Simulation summary

cubic Ga₇Zr (Fm3̄m, no. 225) by HSE06 => calculated band gap 0.00 eV
rhombohedral HfAl₂ZnO₆ (R3, no. 146) by GW (G0W0 from HSE06) => calculated band gap 6.82 eV
trigonal Cu₃KSe₂ (P3̄m1, no. 164) by DD-r2SCANH => calculated band gap 2.42 eV
orthorhombic Ga₄Au₂YCa (Amm2, no. 38) by rMS-RPBEl => calculated band gap 0.00 eV
rhombohedral ReCsCl₆ (R3̄, no. 148) by r2SCAN+SOC => calculated band gap 0.00 eV
YInO3 (Pnma), +1.5% shear strain between [001] and [010] by r²SCAN => calculated band gap 3.43 eV; vs expt.: unstrained YInO3 (P63cm): band gap = 3.8 eV (powder, diffuse reflectance edge)
tetragonal AuNb₂Ti₃ (P4/mmm, no. 123) by HSE06 => calculated band gap 0.00 eV
rhombohedral Al₂Ga₅SbAs₆ (R3m, no. 160), uniaxial strain ε = +2% along [112̄0] by HSE06 => calculated band gap 0.44 eV